{"compound": "altaite (lead(II) telluride)", "system": "biaxial ε∥ = +0.75%, (001) plane", "method": "PBEsol", "V/N [Å³ per atom]": 33.9, "observed": "unstrained PbTe (Fm-3m): volume = 33.73 Å³/atom (diffraction)"}
{"compound": "Ag", "space_group": "Fm-3m", "system": "-0.75% biaxial strain in the (001) plane", "method": "r²SCAN", "phonon-limited basal-plane resistivity at 300 K [μΩ cm]": 1.748, "phonon contribution to the c-axis resistivity at 300 K [μΩ cm]": 1.759, "electron-phonon coupling constant λ": 0.139, "electron mean free path (EMFP) at 300 K [nm]": 50.03, "observed": "unstrained Ag (Fm-3m): resistivity = 1.61 μΩ cm (bulk), electron–phonon coupling constant = 0.13 (recommended thermodynamic lambda); unstrained Ag (cubic, Fm-3m): resistivity = 1.59 μΩ cm (293 K)"}